First-principles data

DFT (PBEsol) gives BrMg$_{2}$Sb [P$\bar{6}$m2] a density ρ of 3.525 g/cm^3, a mean NN distance of 2.825 Å, an a of 4.893 Å, a c lattice constant of 5.687 Å and an average first-shell bond length around the Mg site of 2.827 Å.

r2SCAN meta-GGA gives cubic BaO$_{3}$Ti [Pm$\bar{3}$m] an average electron effective mass of 0.64 m_e. Measurements on BaO3Ti (P4mm) find an electron mass of 6.5 m_e (n-type).

RPBE predicts that Ni2In-type Mg$_{2}$Sn [P6$_{3}$/mmc] (remark: doubtful) has an electronic density of states near the Fermi level (within about 0.2 eV) of 0.335 states/eV per atom.

DFT-LDA predicts that Cu [Fm$\bar{3}$m] has a V/N of 11 Å^3/atom. In the lab, Cu (Fm-3m) shows a volume of 11.60 Å³/atom (diffraction).

DFT (PBEsol) gives 2H-CSi [P6$_{3}$mc] (started as wurtzite) an energy relative to the P63mc phase of 3.27 meV per atom.

DFT (PBE) predicts that KBiHf2O6 [Pmm2] (-1.5% uniaxial strain along [010]) has a V/N of 14 Å^3/atom.

Tersoff (force field) predicts that zinc-blende SiGe [F-43m] (+3.38% shear strain between [110] and [001]) (remark: without LO-TO splitting) has an ω$_{max}$(Γ) of 454 cm⁻¹. When Si0.5Ge0.5 (diamond-type random alloy, Fd-3m) is measured, the highest zone-centre phonon is 490 cm⁻¹ (film, 300 K, Raman scattering).

DFT (PBE) gives FeNi [C2/m] a net spin moment of 1.6 Bohr magnetons per atom. When Fe0.5Ni0.5 (alloy, Fm-3m) is measured, the saturation moment per atom is 1.56 μB (single crystal, 300 K, disordered, volume magnetization).

DFT (PBEsol) gives Nb$_{2}$O$_{8}$TiW [Pm] (+1% uniaxial strain along [001]) an electronic density of states near the Fermi level (within about 0.4 eV) of 0.469 states/eV per atom, a strain energy per atom of 0.475 meV per atom and an axial stress under uniaxial loading (tensile positive) of 1.479 GPa.

r²SCAN+D3(BJ) gives SSe$_{3}$W$_{2}$ [P3m1] a V/N of 20 Å^3/atom.

DFT (PBEsol) gives o-HfO$_{2}$ [Pca2$_{1}$] a harmonic average of the effective mass of holes over crystal directions of 1.910 m_e.

r2SCAN meta-GGA predicts that SiGe5N8 [Pm] (+0.8% biaxial strain in the (001) plane) has an average electron effective mass of 0.29 m_e.

DFT (PBE) gives MgO$_{2}$Zn [P$\bar{4}$m2] a V/N of 12 Å^3/atom.

vdW-DF-cx predicts that CdO$_{8}$W$_{2}$Zn [P2] (-1% biaxial strain in the (001) plane) (remark: doubtful) has an average electron effective mass of 2.23 m_e.

SevenNet-0 (machine-learned potential) gives KTe$_{2}$V [R3m] an elastic stiffness constant C$_{44}$ of 12.42 GPa, an isotropic Poisson ratio (VRH) of 0.322, a polycrystalline longitudinal sound velocity of 3.382 km s⁻¹, an isotropic aggregate V$_{S}$ of 1.733 km s⁻¹ and an elastic Debye temperature θ$_{D}$ of 183.8 K.

PET-OMat-S (machine-learned potential) predicts that B$_{2}$Co$_{2}$FeNi [Fmm2] has a V/N of 9 Å^3/atom.

DFT-LDA gives brizziite (NaO$_{3}$Sb) (-1% biaxial strain in the (0001) plane) an average electron effective mass of 0.38 m_e.

DFT-LDA gives Mo$_{6}$TaTi [P4/mmm] an electronic density of states near the Fermi level (within about 0.2 eV) of 0.584 states/eV per atom.

DFT (PBEsol) predicts that mullite-type Al$_{4}$Bi$_{2}$O$_{9}$ (+2% biaxial strain in the (001) plane, other dimensions held) has an average electron effective mass of 0.58 m_e.

DFT (PBE) gives O$_{8}$Si$_{3}$Ti [C2/m] (on the lattice of GeSi3O8) (remark: doubtful) an average electron effective mass of 2.31 m_e.

DFT (PBEsol) gives AlGa$_{5}$N$_{6}$ [P3m1] (+1.2% biaxial strain in the (0001) plane) an a of 3.208 Å, a c lattice constant of 15.37 Å, a density ρ of 5.571 g/cm^3, a mean NN distance of 1.943 Å, a minimum first-shell distance around N of 1.898 Å and a longest N–X distance (X = first-shell neighbor) of 1.961 Å.

r2SCAN meta-GGA gives HfS$_{4}$Ti [P2$_{1}$/m] (remark: doubtful) an average electron effective mass of 0.51 m_e.

DFT (PBEsol) predicts that CoSbZr [F$\bar{4}$3m] (on the lattice of ZrCoBi) has a net spin moment of 0.0 Bohr magnetons per atom.

r²SCAN+rVV10 gives Al$_{2}$NbRu$_{4}$Ti [R$\bar{3}$m] (+1% biaxial strain in the (0001) plane, other dimensions held) an electronic density of states near the Fermi level (within about 0.2 eV) of 0.550 states/eV per atom.